Simulation summary

When Hf₂WMoN₄ in C2/m is calculated with GGA-PBEsol, the cell volume per atom is 11 Å^3/atom.

We ran GGA-PBE on Ti₂TaC₂Si in P6₃mc (ε_biax = +0.75% in the (0001) plane) and found that its cell volume per atom is 12 Å^3/atom.

We ran GGA-PBEsol on Pb₂TiSnO₆ in P4/mmm and found that its cell volume per atom is 13 Å^3/atom.

When VF2 (P42/mnm) is measured, the volume is 12.44 Å³/atom (diffraction). When VF₂ in P4₂/mnm is calculated with MACE-MPA-0 (machine-learned potential), the cell volume per atom is 13 Å^3/atom.

When ScInN2 in P4/mmm (-0.5% uniaxial strain along [001]) is calculated with PET-MAD-S 1.6 (machine-learned potential), the cell volume per atom is 12 Å^3/atom.

We ran r²SCAN on SnGeO₄ in Pnc2 (ε_biax = -1.5% in the (001) plane) and found that its cell volume per atom is 10 Å^3/atom.

When L12 Ni₃Pt in Pm3̄m is calculated with GGA-PBEsol, the cell volume per atom is 12 Å^3/atom.

When ScGaN₂ in P4/mmm is calculated with WC, the cell volume per atom is 10 Å^3/atom.